Calculated properties

We ran DFT-LDA on WMoSe$_2$S$_2$ (space group P-6m2) ((2,2) superlattice) and found that its electron band mass is 0.48 m₀. When Zn$_4$S$_2$TeSe (space group P-4m2) ((3,3) superlattice) is calculated with SevenNet-l3i5 (machine-learned potential), the enthalpy of formation is -0.67 eV atom⁻¹. When HfSnCO (space group R3m) is calculated with DFT (PBEsol), the cell volume per atom is 16.6 A^3/atom. When PtSeTe (space group P3m1) is calculated with r2SCAN meta-GGA, the calculated electronic band gap is 0.00 eV. When In$_3$AlPNSb$_2$ (space group Pmm2) ((1,1) superlattice) is calculated with revTPSS, the D(E) averaged from about 0.4 eV below to about 0.4 eV above E$_F$ is 0.280 states/eV per atom. Measurements on GeS2 (phase not stated) find a formation enthalpy of -125.4 kJ/mol, or -0.4332 eV/atom (298 K). We ran RPBE+D3 on GeS2 (space group Ibam) (remark: doubtful: it includes the strain energy of another functional's geometry) and found that its enthalpy of formation is -0.38 eV atom⁻¹. When Zn₃SSeTe (space group Cm, monoclinic) is calculated with DFT (PBE), the enthalpy of formation is -0.63 eV atom⁻¹. In experiments on Y2O3 (Ia-3), the volume is 14.87 Å³/atom (diffraction). We ran DFT (PBE) on A-type Y$_2$O$_3$ (space group P-3m1) and found that its cell volume per atom is 13.8 A^3/atom.